Simulation summary

| formula | symmetry | system | theory | remark | result | measured |
|---|---|---|---|---|---|---|
| In1 La1 S3 | P3m1, no. 156 | - | DFT-PBE | without LO-TO splitting | highest optical phonon frequency at Γ 258 cm-1 | - |
| half-Heusler LaPtBi | - | - | DFT-PBEsol | - | volumetric mass density 11.14 g/cm3; mean nearest-neighbor separation 2.973 Å; lattice constant a 6.866 Å; mean La-site bond distance (CN = 4) 2.973 Å | a = 6.83 Å |
| C1 Hg1 Se1 Si1 | - | isolated sheet, +3% biaxial strain in its plane | WC | - | electronic density of states near the Fermi level (within about 0.2 eV) 0.391 states/eV per atom | - |
| MoTeO6 | Pmn21 | - | rev-vdW-DF2 | - | atomic volume 12.2 Å³ per atom | - |